compound & symmetry & method & shear modulus [GPa] & Young's modulus [GPa] & Poisson ratio & density [g/cm³] & hydrostatic bulk modulus [GPa] & universal anisotropy index & experimental value \\
\hline
Y2Cu3Zn & Cm & r2SCAN meta-GGA & 21.0 & 58.2 & 0.39 & 6.65 & 84.2 & 1.0 & - \\
MgAl2TeS6 & C2/c & r2SCAN meta-GGA & 27.6 & 70.8 & 0.28 & 3.06 & 53.6 & 0.25 & - \\
CaAlTaO5 & C2/c & r2SCAN meta-GGA & 47.4 & 126 & 0.33 & 5.41 & 112 & 5.6 & - \\
RbTmO2 & R-3m & r2SCAN meta-GGA & 57.1 & 143 & 0.25 & 7.27 & 94.0 & 0.82 & - \\
MoIr5 & P-62m & r2SCAN meta-GGA & 178 & 460 & 0.29 & 20.4 & 367 & 0.30 & - \\
C24H27N3O8SZn & P1 & r2SCAN+rVV10 & 7.9 & 20.8 & 0.32 & 1.66 & 14.8 & 5.4 & - \\
HfCuGaAl & Pmmm & r2SCAN meta-GGA & 78.6 & 196 & 0.24 & 8.96 & 127 & 0.19 & - \\
Sc2RuPt & P4/mmm & r2SCAN meta-GGA & 72.9 & 189 & 0.30 & 9.50 & 156 & 0.12 & - \\
HfTa2Sb & Cmcm & r2SCAN meta-GGA & 52.0 & 141 & 0.36 & 13.8 & 162 & 1.7 & - \\
Hf8C4ON3 & R-3m & r2SCAN meta-GGA & 183 & 443 & 0.21 & 13.2 & 254 & 0.03 & - \\
Sc5Ga4 & C2/m & r2SCAN meta-GGA & 50.9 & 126 & 0.23 & 4.57 & 78.3 & 0.70 & - \\
YAgS2 & P2/m & r2SCAN meta-GGA & 18.5 & 49.9 & 0.35 & 4.64 & 48.1 & 3.6 & - \\
quadruple perovskite TmCu3Mn4O12 & Im-3 & r2SCAN+U & 108 & 280 & 0.29 & 6.76 & 223 & 0.01 & - \\
Na5GeP3 & P21/c & r2SCAN meta-GGA & 18.3 & 46.3 & 0.26 & 2.42 & 32.5 & 0.38 & - \\
Y3PtIn5 & P-62m & r2SCAN meta-GGA & 48.9 & 121 & 0.24 & 7.95 & 78.3 & 0.25 & - \\
Y2CuGa2 & C2/m & r2SCAN meta-GGA & 50.7 & 126 & 0.24 & 6.07 & 79.2 & 0.08 & - \\
Cd2Sb2O7 & Imma & r2SCAN meta-GGA & 86.8 & 223 & 0.28 & 7.04 & 171 & 0.06 & - \\
Ag4P3Se4 & P-1 & r2SCAN meta-GGA & 14.5 & 37.6 & 0.29 & 5.40 & 29.2 & 0.83 & - \\
Mo3Al2Ge4 & C2 & r2SCAN meta-GGA & 127 & 308 & 0.21 & 7.81 & 177 & 0.05 & - \\
V3WSe8 & Cm & r2SCAN+rVV10 & 28.0 & 69.5 & 0.24 & 6.53 & 34.9 & 4.0 & - \\
Nb14AlSn & P4/mmm & r2SCAN meta-GGA & 39.6 & 110 & 0.39 & 8.28 & 168 & 0.40 & - \\
La4Y5Sc2 & C2/m & r2SCAN meta-GGA & 14.6 & 38.4 & 0.31 & 4.90 & 33.6 & 3.8 & - \\
Ti6AgBi2 & P-62m & r2SCAN meta-GGA & 40.2 & 107 & 0.33 & 7.78 & 102 & 0.54 & - \\
Ba3P2O2S6 & P-3m1 & r2SCAN+rVV10 & 14.8 & 39.3 & 0.33 & 3.69 & 36.3 & 2.3 & - \\
Sc3NS2 & P-3m1 & r2SCAN meta-GGA & 86.8 & 213 & 0.23 & 3.83 & 130 & 0.25 & - \\
Ta2NbW8 & C2/m & r2SCAN meta-GGA & 125 & 326 & 0.31 & 17.8 & 283 & 0.09 & - \\
Na2MgInF7 & Pnma & r2SCAN meta-GGA & 36.5 & 90.3 & 0.24 & 3.80 & 56.9 & 0.06 & - \\
PtSeCl & P42/mmc & r2SCAN meta-GGA & 19.0 & 48.7 & 0.28 & 7.29 & 36.2 & 1.8 & - \\
hexagonal tungsten bronze-type aluminum fluoride & - & r2SCAN meta-GGA & 67.3 & 140 & 0.04 & 2.86 & 48.2 & 0.65 & AlF3 (R-3c): bulk modulus = 53.06 GPa (powder, 295 K, diamond-anvil X-ray diffraction); AlF3 (trigonal, R-3c): density = 3.1 g/cm³ \\
V2WTe6 & C2/m & r2SCAN+rVV10 & 21.6 & 52.3 & 0.21 & 7.45 & 28.0 & 1.7 & - \\
K2PdTe2 & Immm & r2SCAN+rVV10 & 11.5 & 30.1 & 0.31 & 4.58 & 26.0 & 4.1 & - \\
antiperovskite Ca3PbO & Pm-3m & r2SCAN meta-GGA & 50.4 & 117 & 0.16 & 5.04 & 58.0 & 0.05 & - \\